Calculated properties

- BiCd2AcO6 (space group #146), -2.4% equibiaxial strain in (0001): DFT-HSE06 lattice constant a 5.696 Å, lattice constant c 15.95 Å, density 8.414 g/cm³, mean distance to the nearest neighbour 2.153 Å, shortest distance from Ac to its first shell of neighbours 2.394 Å, longest distance from Ac to its first shell of neighbours 2.580 Å
- SnZn3Cu12 (space group #123), at 4 gigapascals: DFT-r2SCAN lattice constant a 3.689 Å, lattice constant c 14.30 Å, density 9.194 g/cm³, mean distance to the nearest neighbour 2.540 Å, shortest distance from Zn to its first shell of neighbours 2.527 Å, longest distance from Zn to its first shell of neighbours 2.609 Å
- Ga2Ni4La2Ca (space group #12): DFT-r2SCAN lattice constant a 10.28 Å, lattice constant b 4.162 Å, lattice constant c 8.203 Å, density 6.638 g/cm³, mean distance to the nearest neighbour 2.573 Å, β of the conventional cell 99.50 °
- famatinite-type GaIn3As4, uniaxial [001] strain of +1.5%: DFT-r2SCAN lattice constant a 5.970 Å, lattice constant c 12.16 Å, density 5.471 g/cm³, mean distance to the nearest neighbour 2.540 Å, shortest distance from Ga to its first shell of neighbours 2.477 Å, longest distance from Ga to its first shell of neighbours 2.477 Å
- AgScCa2S4 (space group #10), uniaxial [100] strain of +1.2%: DFT-HSE06 lattice constant a 6.756 Å, lattice constant b 3.910 Å, lattice constant c 6.825 Å, density 3.530 g/cm³, mean distance to the nearest neighbour 2.696 Å, shortest distance from Ca to its first shell of neighbours 2.754 Å
- Ge6Se5Te (space group #12), -3% equibiaxial strain in (010): DFT-r2SCAN lattice constant a 12.90 Å, lattice constant b 4.079 Å, lattice constant c 11.20 Å, density 5.942 g/cm³, mean distance to the nearest neighbour 2.680 Å
- Sn2TiWS8 (space group #12): DFT-r2SCAN lattice constant a 12.49 Å, lattice constant b 7.458 Å, lattice constant c 6.916 Å, density 4.475 g/cm³, mean distance to the nearest neighbour 2.449 Å, β of the conventional cell 123.3 °
- HMnOI (space group #26), -1% equibiaxial strain in (010): DFT-r2SCAN lattice constant a 3.728 Å, lattice constant b 6.567 Å, lattice constant c 10.93 Å, density 4.937 g/cm³, mean distance to the nearest neighbour 1.765 Å, shortest distance from I to its first shell of neighbours 2.859 Å
- cinnabar CdTe (space group P3121): DFT-PBEsol lattice constant a 4.528 Å, lattice constant c 10.26 Å, density 6.561 g/cm³, mean distance to the nearest neighbour 2.836 Å [experiment: CdTe (zincblende, F-43m): density 5.8 g/cm³ (300 K)]
- Pd3Ti3Si2Ge (space group #174): DFT-r2SCAN lattice constant a 6.488 Å, lattice constant c 3.709 Å, density 7.266 g/cm³, mean distance to the nearest neighbour 2.521 Å
- Ni4Mo (space group #87): DFT-r2SCAN lattice constant a 5.675 Å, lattice constant c 3.522 Å, density 9.681 g/cm³, mean distance to the nearest neighbour 2.508 Å, shortest distance from Mo to its first shell of neighbours 2.519 Å, longest distance from Mo to its first shell of neighbours 2.539 Å [experiment: a = 5.72, c = 3.564 Å]
- PtIr7 (space group #42), uniaxial [001] strain of +3%: DFT-r2SCAN lattice constant a 5.442 Å, lattice constant b 8.841 Å, lattice constant c 9.758 Å, density 21.79 g/cm³, mean distance to the nearest neighbour 2.709 Å, shortest distance from Pt to its first shell of neighbours 2.721 Å